[PET-OMat-S (machine-learned potential)] CrCaO4 in I4_1/amd, -1.5% biaxial strain in the (001) plane: strain-induced change in total energy = 2.548 meV/atom, average in-plane stress (tensile positive) = -1.994 GPa
[optB88-vdW] Hg6ZnSeTe6 in R3m, +2% uniaxial strain along [0001], other dimensions held: strain-induced change in total energy = 3.083 meV/atom, axial stress under uniaxial loading (tensile positive) = 1.401 GPa
[HSE06] rhombohedral BaTiO3 in R3m: theoretical lowest direct bandgap = 3.960 eV; vs experiment: BaTiO3 (tetragonal, P4mm): smallest direct gap = 3.05 eV (single crystal, 298 K, from k^2 extrapolation, optical absorption edge)
[r2SCAN] SiTe2, 2D sheet (remark: doubtful): workfunction = 4.96 eV
[PET-OMat-S (machine-learned potential)] Al5GaN3As3 in P3m1: C44 = 44.98 GPa, Poisson's ratio (Voigt–Reuss–Hill average) = 0.290, Vickers hardness predicted by an empirical model = 6.814 GPa, longitudinal acoustic velocity (polycrystalline average) = 6.179 km/s, polycrystalline transverse sound velocity = 3.359 km/s, Debye temperature derived from elastic moduli = 439.9 K
[vdW-DF] CuSnO2 in P4mm: theoretical bandgap energy = 0.00 eV
[PBEsol] Al7Cu2Ru5 in P4/mmm: V/N = 13.1 Å^3/atom
[PET-MAD-S 1.6 (machine-learned potential)] Cs2PbO3 in Cmc21: V/N = 22.7 Å^3/atom
[PET-OMat-S (machine-learned potential)] PtMn2 in Immm (remark: not the ground state): lowest zone-center optical phonon frequency (negative if imaginary) = 148.2 cm-1
[PBEsol] ε-HfH2: enthalpy of formation = -0.58 eV per atom; vs experiment: formation enthalpy = -142 kJ/mol (H2 reaction calorimetry at 334 K)
[LDA] HfS3 in P2_1/m, +4.5% biaxial strain in the (001) plane, other dimensions held (remark: doubtful): orientationally averaged effective hole mass (harmonic average) = 0.837 m0
[PBEsol] fluorite-type SrF2 (remark: without LO-TO splitting): top zone-centre optical mode = 283 cm-1; vs experiment: highest zone-centre phonon = 383 cm⁻¹ (fluorite, 300 K)
[PBEsol] ordered Ta0.75Nb0.25Ru in I4/mmm: enthalpy of formation = -0.29 eV per atom
[MACE-MPA-0 (machine-learned potential)] HfNbO4 in Cmmm: isotropic shear modulus μ (Hill approximation) = 74.13 GPa, polycrystalline Young's modulus (Hill) = 199.0 GPa, Poisson's ratio (Voigt–Reuss–Hill average) = 0.342, longitudinal acoustic velocity (polycrystalline average) = 6.466 km/s, polycrystalline transverse sound velocity = 3.168 km/s, Debye temperature derived from elastic moduli = 455.6 K
[MACE-MPA-0 (machine-learned potential)] PaYBa2O6 in Fm-3m: isotropic shear modulus μ (Hill approximation) = 59.77 GPa, polycrystalline Young's modulus (Hill) = 153.3 GPa, C11 = 210.3 GPa, C12 = 71.29 GPa, C44 = 54.03 GPa, Poisson's ratio (Voigt–Reuss–Hill average) = 0.283
[PBEsol] NiTaHfSi2 in I-4m2: DOS within ~0.2 eV of EF = 0.864 states/eV per atom
[WC] CaHBr in P6_3/mmc: enthalpy of formation = -1.52 eV per atom
[optB88-vdW] WPI in P-6m2: DOS within ~0.2 eV of EF = 0.658 states/eV per atom
[PBEsol] ordered Ta0.5Nb0.5C in P-6m2, +2.25% biaxial strain in the (10-10) plane, other dimensions held: ⟨dNN⟩ = 2.281 Å, distance from carbon to the closest atom in its first coordination shell = 2.279 Å, longest center-to-vertex distance in the C coordination polyhedron = 2.299 Å
[PBEsol] LaPdSb2 in P4/nmm, on the lattice of LaAgSb2: ⟨dNN⟩ = 2.940 Å, ⟨d⟩ from the Pd site to its 8 NNs = 2.888 Å
[PBE] Rh3Al4 in Cm: V/N = 15.2 Å^3/atom
[PBEsol] ordered Zn0.5Hg0.5S in R-3m (remark: doubtful: it includes the strain energy of another functional's geometry): enthalpy of formation = -0.27 eV per atom
[rev-vdW-DF2] ReW3S4Se4 in P3m1: V/N = 19.4 Å^3/atom
[HSE06@PBE] HfSO4, sheet (remark: doubtful: the step to a band edge, which was taken from another method's bands, may not hold here): theoretical bandgap energy = 0.44 eV